crystal	symmetry	case	theory	remark	result	experiment
tetragonal Ta₂Ni	I4/mmm	in the Ta₂Pt lattice	DFT (LDA)	-	density of states N(E) averaged over approximately EF ± 0.2 eV 1.065 states/eV per atom; average vF 3.569 10⁵ m/s	-
face-centered cubic Ni	-	(110) in-plane biaxial strain of +1%	DFT (PBEsol)	-	volume 10.5 Å³/atom	unstrained Ni (Fm-3m): volume 10.94 Å³/atom (diffraction)
CaTiF6	Fm-3m	-1% biaxial strain in the (001) plane	hybrid DFT (HSE06)	-	ρ_calc 2.420 g cm⁻³; nearest-neighbor distance averaged over all atoms 1.908 Å; minimum distance from F to its nearest neighbors 1.860 Å; longest F bond length in the first coordination shell 1.868 Å; strain along the (001) plane normal 0.164 %	-
monoclinic IrSnSe₄	P2/m	-	BEEF-vdW	-	calculated band gap Eg 0.00 eV	-
Ta2NbW5	Amm2	-	hybrid DFT (HSE06)	doubtful: it includes the strain energy of another functional's geometry	E_f -0.09 eV/atom	-
tetragonal Tl₃NbO₄	I-42m	-	DFT (PBEsol)	without LO-TO splitting	maximum zone-center phonon frequency (no LO-TO splitting) 787 cm⁻¹	-
hexagonal In₆IrTeSe	P-62c	-	PET-MAD-S 1.6 (machine-learned potential)	-	lowest ω_opt(Γ) (< 0 if imaginary) 30.18 cm⁻¹	-
Ti3Se5	C2/c	+1.2% uniaxial strain along [010]	DFT (r2SCAN)	-	unit cell dimension a 12.21 Å; lattice parameter b 6.311 Å; c lattice constant 9.417 Å; ρ_calc 5.314 g cm⁻³; nearest-neighbor distance averaged over all atoms 2.522 Å; minimum distance from Se to its nearest neighbors 2.499 Å	-
orthorhombic Cs₄Au₂AsP	Amm2	-2.4% strain applied along the [100] axis	hybrid DFT (HSE06)	-	calculated band gap Eg 1.42 eV	-
tetragonal WIr₂Co	I4/mmm	-	MACE-MPA-0 (machine-learned potential)	-	elastic-constant Debye temperature TD 428.3 K	-
tetragonal Mg₃BN₃	P4/mmm	under uniaxial strain of +1.5% in the [001] direction, other dimensions fixed	evGW0@r²SCAN	-	calculated minimum direct band gap 2.340 eV	-
tetragonal ZnNi₃	I4/mmm	in the NbNi₃ lattice	TM	-	density of states N(E) averaged over approximately EF ± 0.2 eV 1.103 states/eV per atom; average vF 2.277 10⁵ m/s; spin polarization near EF -64.28 %; highest spin magnetic moment among all atomic sites 0.601 Bohr magnetons	-
tetragonal Sn₂CrTe₂F₂	P-4m2	-	DFT (LDA)	not the ground state	density of states N(E) averaged over approximately EF ± 0.4 eV 0.560 states/eV per atom; highest spin magnetic moment among all atomic sites 3.983 Bohr magnetons	-
hexagonal Rh₃Co	P6₃/mmc	-	PET-OMat-S (machine-learned potential)	-	E_f 0.04 eV/atom	-
Ta2NbAl5	I4/mmm	-	optB88-vdW	-	density of states N(E) averaged over approximately EF ± 0.2 eV 0.351 states/eV per atom	-
FePd2PtNi4	P2/m	-	EAM (force field)	-	bulk modulus K 176 GPa	-
tetragonal LaPtGe₂Si	I4mm	-	DFT (r2SCAN)	-	density of states N(E) averaged over approximately EF ± 0.2 eV 0.249 states/eV per atom	-
hexagonal Sn₂Te	P6₃/mmc	-	DFT (PBEsol)	-	bulk modulus K 49 GPa	-
tetragonal Fe₅GaAl₂	P4/mmm	-	PET-OMat-S (machine-learned potential)	-	E_f -0.18 eV/atom	-
Cs2Tl2NiPdSe4	Pmm2	-	BLYP	-	calculated band gap Eg 0.17 eV	-
scrutinyite-type SnO₂	-	-	SCAN+rVV10	-	lowest photon energy hν with α ≥ 10 μm⁻¹ 4.007 eV; reflectance (589 nm) 13.23 %; refractive index at 589 nm 2.142; imaginary part of the refractive index at 589 nm 0.054; refractive index at 193 nm 2.268; imaginary part of the refractive index at 193 nm 0.641	SnO2 (rutile, P42/mnm): refractive index 2 (approximate)
monoclinic MgSiAsP	C2	C2 ordered phase	DFT (r2SCAN)	-	conduction-band effective mass 0.35 m_e	-
rhombohedral Ni₂CuSn₄	R-3m	-	MACE-MPA-0 (machine-learned potential)	-	volume 19.4 Å³/atom	-
monoclinic HgCN₂	P2₁/c	4 GPa	optB88-vdW	-	orientationally averaged effective hole mass (harmonic average) 1.449 m_e	-
monoclinic La₅ScSb₆	C2/m	-	DFT (r2SCAN)	-	E_f -1.43 eV/atom	-
CsLi2Cl3	P-4m2	on the lattice of CsLi2Br3	AM05	doubtful	orientationally averaged effective hole mass (harmonic average) 4.375 m_e	-
monoclinic HgTcF₆	C2/m	+3.38% shear, axes [001] and [010]	r²SCAN+D3(BJ)	-	strain energy -0.252 meV per atom; shear stress component -0.051 GPa	-
cubic CuIn₄	Im-3m	-	hybrid DFT (HSE06)	-	calculated band gap Eg 0.00 eV	-
orthorhombic Ca₃Mg	Cmcm	+1.5% strain applied along the [001] axis	DFT (r2SCAN)	-	density of states N(E) averaged over approximately EF ± 0.2 eV 1.128 states/eV per atom; σ_uniaxial (tensile > 0) 0.179 GPa	-
Ag2ZnSiO4	Pc	-	DFT (r2SCAN)	-	conduction-band effective mass 0.34 m_e	-
rhombohedral Sn₃NO₄F₃	R3	-	SevenNet-l3i5 (machine-learned potential)	without LO-TO splitting	maximum zone-center phonon frequency (no LO-TO splitting) 1269 cm⁻¹	-
triclinic C₆H₈O₄	P-1	-	r²SCAN+rVV10	-	E_f -0.49 eV/atom	-